* GaAl2P3 (space group P3m1), -1.6% biaxial strain in the (0001) plane: GW (G₀W₀@PBE) calculated Eg 2.1 eV
* MgAl₂N₂ (space group R-3m, #166): MACE-MPA-0 (machine-learned potential) ΔHf -1.0 eV atom⁻¹
* InGaO₃ (space group R-3, #148): revPBE+D3(BJ) calculated Eg 1.9 eV; vs experiment: InGaO3 (β-Ga2O3 type, C2/m): band gap = 3.3 eV (approximate)
* HfNiGeSi (space group Pmn2₁, #31): DFT (PBEsol) DOS near EF (about ±0.2 eV) 0.319 states/eV per atom
* LiAuSn₂ (space group P-3m1, #164), [0001] axis strained uniaxially by -1%: CHGNet 0.3.0 (machine-learned potential) volume per atom 24 Å^3/atom
* cubic barium tin oxide (space group Pm-3m, #221): DFT (PBEsol) minimum optical phonon frequency ω_min at the Γ point (imaginary modes negative) 126.5 1/cm
* zinc tin nitride (space group R3m, #160): PET-MAD-S 1.6 (machine-learned potential) minimum optical phonon frequency ω_min at the Γ point (imaginary modes negative) 97.10 1/cm
* ZrWMo₂N₄ (space group P2/m, #10), -2% (010) biaxial strain: DFT (PBEsol) largest N–ligand distance in the first coordination shell 2.229 angstrom, perpendicular strain ε⊥ along the (010) normal 1.829 %
* alpha-sodium trioxovanadate(V) (space group C2/c, #15), -2% (001) biaxial strain: DFT (PBE) largest Na–ligand distance in the first coordination shell 2.664 angstrom, perpendicular strain ε⊥ along the (001) normal 0.877 %
* AuCuSn₂ (space group P-3m1, #164), [1-100] axis strained uniaxially by -4.5%: DFT (PBE) lattice parameter a 4.198 angstrom, lattice parameter c 5.367 angstrom, density 9.745 g/cc, average nearest-neighbour interatomic distance 2.704 angstrom, minimum distance from Sn to its nearest neighbors 2.725 angstrom, largest Sn–ligand distance in the first coordination shell 2.873 angstrom; vs experiment: unstrained AuCuSn2 (P-3m1): a = 4.26, c = 5.269 Å (single crystal, X-ray diffraction)
* CaPd₂As₂ (space group I4/mmm, #139), under biaxial strain of -4.5% in the (001) plane, other dimensions fixed: DFT-LDA DOS near EF (about ±0.2 eV) 0.386 states/eV per atom
* In₂SnO₅ (space group Pnma, #62): HSE06@PBE calculated minimum vertical band gap 2.455 eV
* ordered WGe₀.₂₅Si₁.₇₅ (space group Pm, #6): PET-OMat-S (machine-learned potential) bulk modulus 209 GPa
* cobalt(II) chloride, 2D sheet, biaxial in-plane strain ε = +3.6%: RPBE IP 6.5 eV
* Pb3Ge8C (space group Pm): PET-OMat-S (machine-learned potential) minimum optical phonon frequency ω_min at the Γ point (imaginary modes negative) 14.10 1/cm
* ordered In₀.₂₅Ga₀.₅Al₀.₂₅P (space group Pm, #6), [001] axis strained uniaxially by +2%: MACE-MPA-0 (machine-learned potential) strain energy per atom 2.815 meV/atom, longitudinal stress in uniaxial tension (+) or compression (−) 2.023 GPa
* Mo6CoSe8 (space group R-3): DFT (PBE) density 6.994 g/cc, average nearest-neighbour interatomic distance 2.518 angstrom, lattice parameter a 9.695 angstrom, lattice parameter c 11.08 angstrom, average of the 2 shortest interatomic distances from the Co site 2.379 angstrom
* LaC6 (space group Pm-3m), on the lattice of LaB6: r2SCAN meta-GGA average nearest-neighbour interatomic distance 1.548 angstrom, average of the 5 shortest interatomic distances from the C site 1.872 angstrom
* silicon dioxide (space group Pna2₁, #33): HSE06@PBE calculated Eg 7.4 eV; vs experiment: SiO2 (amorphous): band gap = 9.3 eV (photoconductivity)
* ordered Mg₀.₅Zn₀.₅O (space group Cm, #8), [010] axis strained uniaxially by -2.4%: DFT (PBE) (remark: doubtful) hole effective mass (harmonic mean over directions) 0.836 m₀
* Rb2K2Co3O6 (space group C2/m): PBE+U volume per atom 18 Å^3/atom
* ordered In₀.₅Ga₀.₅S₀.₅Te₀.₅ (space group Pm, #6): DFT (PBE) VRH shear modulus G 10.59 GPa, Hill-averaged Young's modulus 27.69 GPa, Poisson's ratio νH in the Hill approximation 0.307, speed of sound (longitudinal, polycrystalline) 2.873 km s⁻¹, aggregate shear-wave velocity VS 1.517 km s⁻¹
* ordered Hf₀.₂₅Ti₀.₇₅O₂ (space group Cm, #8), -1.5% (100) biaxial strain: DFT (PBE) (remark: doubtful) hole effective mass (harmonic mean over directions) 3.810 m₀
* ordered Hf₀.₅Ti₀.₅Ge (space group Pmma, #51), +2.4% (001) biaxial strain: DFT (PBEsol) calculated Eg 0.0 eV